Crystal; Space group; System; Theory; Remark; Result; experimental value
UCoH; Cmcm; no spin; DFT-r2SCAN; -; volume 12 Å³/atom; -
FeCoP2; Pmc21; -; DFT-r2SCAN; -; net magnetic moment 0.2 μB/atom; -
LaNi2Zn; Pnma; -; DFT-PBE; -; "density 7.53 g/cm³; energy above competing phases 48 meV/atom; cohesive energy 4.03 eV/atom; states at Fermi level 0.58 per eV per atom"; -
NdCuSe2; P21/c; -; DFT-PBE; -; "density 6.67 g/cm³; energy above competing phases -9 meV/atom"; -
Ba(OH)2·H2O; Pm; -; r²SCAN+rVV10; -; volume 11 Å³/atom; -
InSBr; P21/m; -; GW (G0W0@r²SCAN); -; theoretical band gap 3.3 eV; -
NaBaAlTe3; Cmcm; NM calculation; DFT-r2SCAN; -; theoretical band gap 1.4 eV; -
CsCoO2; P21; -; r²SCAN+U; -; net magnetic moment 0.0 μB/atom; -
BiIrSe; P213; -; DFT-r2SCAN; -; theoretical band gap 0.8 eV; -
Fe2CrBr6; Pnnm; -; a study of an altermagnet's splitting in HSE06 (with r²SCAN+U+rVV10's k-mesh correction); from a coarse k-mesh; mean altermagnetic splitting in HSE06 0.071 eV; -
V3RuP4; Cmce; -; DFT-PBE; -; formation energy -0.7 eV/atom; -
cubic mercury difluoride; -; -; QSGW; -; theoretical band gap 5.8 eV; -
Rh2Si; Pnma; -; DFT-r2SCAN; -; volume 13 Å³/atom; -
copper iron tin selenide (Cu2FeSnSe4); I-42m; -; DFT-PBE; -; formation energy -0.3 eV/atom; formation enthalpy -254 kJ/mol (298.15 K, calorimetry of direct synthesis from the elements)
U2Ni3Si; P63/mmc; -; DFT-r2SCAN; -; net magnetic moment 0.0 μB/atom; -
V2CoB2; Cmmm; -; DFT-PBE; -; formation energy -0.6 eV/atom; -
NaBaCoC2; P3m1; -; DFT-r2SCAN; -; volume 21 Å³/atom; -
Fr2PbF4; Fd-3m; -; DFT-r2SCAN; -; volume 29 Å³/atom; -
YTh2H6; I4/mmm; -; r²SCAN+rVV10; -; bulk modulus 94 GPa; -
Ti2VSi6; C222; -; DFT-PBE; -; volume 14 Å³/atom; -
Ca10O(PO4)6; P-6; -; G0W0 with the Bethe-Salpeter equation (from r²SCAN); -; "theoretical optical gap by G0W0 and the Bethe-Salpeter equation 4.15 eV; energy of the lowest direct exciton by G0W0 and the Bethe-Salpeter equation 4.16 eV; theoretical binding energy of the exciton that the optical gap counts 1.26 eV"; -
CsNiFeF6; P-4m2; -; a test of r²SCAN+U's magnetic order (no splitting calculated); -; mean altermagnetic splitting in HSE06 0.000 eV; -
CaRu2O6; P-31m; -; DFT-r2SCAN; -; "largest atomic moment 1.43 μB; magnetisation 0.00 T; lead of parallel spins over the best other order -159 meV per magnetic atom"; -
lanthanum oxytelluride (La2O2Te); P-3m1; -; r²SCAN+rVV10; -; formation energy -3.2 eV/atom; -